How well do first-principles methods describe TiZn2 (P63/mmc)?

Lattice constant a
- calculated, PBE: 5.079 Å
- experiment: 5.064 Å (MgZn2 type (C14), X-ray diffraction)
- experiment: 5.074 Å (hexagonal)

Lattice constant c
- calculated, PBE: 8.165 Å
- experiment: 8.21 Å (MgZn2 type (C14), X-ray diffraction)
- experiment: 8.227 Å (hexagonal)

Volume
- calculated, SevenNet-l3i5 (machine-learned potential): 15.22 Å³/atom
- calculated, PBE: 15.18 Å³/atom
- calculated, SevenNet-0 (machine-learned potential): 15.22 Å³/atom
- calculated, PET-OMat-S (machine-learned potential): 15.2 Å³/atom
- calculated, r2SCAN: 14.82 Å³/atom
- experiment: 15.19 Å³/atom (diffraction)